{"formula": "Ti6N", "sg": "P-31m", "xc": "r2SCAN+rVV10", "computed energy band gap [eV]": 0.00}
{"formula": "HgBe3S2Te2", "sg": "Cm", "xc": "GGA-PBEsol", "computed energy band gap [eV]": 0.00}
{"formula": "ZnGa2S4", "sg": "C2/m", "xc": "BEEF-vdW", "computed energy band gap [eV]": 0.94}
{"formula": "Fe2Pd", "sg": "Fd-3m", "xc": "HSE06", "computed energy band gap [eV]": 0.00}
{"formula": "InGaPSb", "sg": "P2221", "xc": "LDA", "computed energy band gap [eV]": 0.00}
{"formula": "V2O5", "sg": "P-1", "case": "-1% uniaxial deformation along [100]", "xc": "DD-r2SCANH", "computed energy band gap [eV]": 3.71, "observed": "unstrained V2O5 (Pmmn): band gap = 2.3 eV"}
{"formula": "LiHfIrGe", "sg": "F-43m", "case": "in the unit cell of LiHfIrSi", "xc": "DD-r2SCANH", "computed energy band gap [eV]": 2.11}
{"formula": "InPS2Se2", "sg": "C2", "xc": "HSE06", "computed energy band gap [eV]": 2.87}
{"formula": "MgHfN2", "sg": "Pnma", "xc": "HSE12", "computed energy band gap [eV]": 3.00}
{"formula": "B20 RuGe", "sg": "P213", "case": "+2.25% equibiaxial strain in (111), other strain components zero", "xc": "LAK", "computed energy band gap [eV]": 0.21, "observed": "unstrained RuGe (B20 cubic, P213): band gap = 0.15 eV (ceramic, electrical resistivity)"}
{"formula": "Lu3YO6", "sg": "P3m1", "xc": "HSE06", "computed energy band gap [eV]": 5.67}
{"formula": "Ca2Pd2Cd", "sg": "Immm", "xc": "HSE06", "computed energy band gap [eV]": 0.00}
{"formula": "MgCu2O4", "sg": "I41/a", "xc": "HSE06", "computed energy band gap [eV]": 2.12}
{"formula": "ordered Ti0.2Zr0.8", "sg": "I4/m", "xc": "r²SCAN", "computed energy band gap [eV]": 0.00}
{"formula": "Cd2Hg3STe4", "sg": "Cm", "case": "ε = -2.4% along [010], all other strain components zero", "xc": "mBJ", "computed energy band gap [eV]": 0.44}
{"formula": "Rb2Au2SeS", "sg": "Amm2", "xc": "LDA", "computed energy band gap [eV]": 1.67}
{"formula": "Ag2ZnSiS2Te2", "sg": "C2", "xc": "B3LYP", "computed energy band gap [eV]": 1.74}
{"formula": "AuAlS2", "sg": "P42/m", "xc": "GW (G0W0 from HSE06)", "computed energy band gap [eV]": 4.54}
{"formula": "NbSi2", "sg": "Cmcm", "xc": "HSEsol", "computed energy band gap [eV]": 0.00, "observed": "NbSi2 (P6222): band gap = 0 eV (a metal, no gap)"}
{"formula": "Au2CoSnS4", "sg": "I-42m", "xc": "r2SCAN+rVV10", "computed energy band gap [eV]": 0.00}
{"formula": "MgMoSe4", "sg": "C2/c", "case": "+1.5% biaxial strain in the (010) plane", "xc": "HSE03", "computed energy band gap [eV]": 0.23}
{"formula": "ordered Sc0.5Al0.5N", "sg": "R-3m", "case": "under biaxial strain of +1% in the (0001) plane", "xc": "HSE06", "computed energy band gap [eV]": 1.57}
{"formula": "HfZrSe2Te2", "sg": "Cm", "case": "under biaxial strain of -3% in the (100) plane", "xc": "HSE06+D3(BJ)", "computed energy band gap [eV]": 0.00}
{"formula": "BaPdZn2Ga", "sg": "Imm2", "case": "at 2 GPa", "xc": "HISS+SOC", "computed energy band gap [eV]": 0.00}